1. Ag2Cr3Se4S2Te in P3: DFT (PBEsol) atomic volume 18.2 Å^3/atom
2. NiCoSi2, thin (010)-oriented layer, slab thickness of about 12 Å, indexed in the ordered cell, Co atoms nearest the surface replaced with Pt: DFT (r2SCAN) electronic density of states near the Fermi level (within about 0.2 eV) 0.415 states/eV per atom
3. karrooite (MgTi2O5) in Cmcm: DFT-LDA atomic volume 11.0 Å^3/atom; vs experiment: volume = 11.37 Å³/atom (diffraction)
4. hexagonal Ir6YLuB4 in P6/mmm, hexagonal: DFT (PBE) atomic volume 13.5 Å^3/atom
5. orthorhombic Fe2BaOS2(100) surface in Pmmn, orthorhombic, 5.8 Å thick film: DFT (PBEsol) highest spin magnetic moment among all atomic sites 2.520 μ_B
6. tetragonal SnIn in P4/mmm, tetragonal: DFT-LDA electronic density of states near the Fermi level (within about 0.4 eV) 0.539 states/eV per atom
7. ZrO2 in Ccce, Nb substituting for Zr, under +1.5% of biaxial strain in the (110) plane, 1 in 8: optB86b-vdW calculated largest gap near E_F 3.138 eV, calculated occupied-unoccupied gap 0.000 eV; vs experiment: undoped ZrO2 (phase not stated): band gap = 5.6 eV
8. HfZr2N3 in Pmmn, (010) surface, 6.9 Å film: DFT (PBE) work function 2.19 eV
9. tetragonal thallium indium selenide in I4/mcm, tetragonal, Mg dopant on a Tl site, dopant: Mg, 25%: DFT-LDA (remark: doubtful) total magnetic moment per cell 0.000 μ_B, highest spin magnetic moment among all atomic sites 0.000 μ_B
10. hexagonal Al2NbCs3C3 in P-62m, hexagonal: optB88-vdW atomic volume 22.9 Å^3/atom
11. wurtzite cadmium monosulfide: HSE06@PBE calculated band-gap energy 2.11 eV; vs experiment: band gap = 2.4 eV (bulk)
12. WV2MoO10 in P-4, sheet, 2 layers: PBE+D3(BJ) highest spin magnetic moment among all atomic sites 0.901 μ_B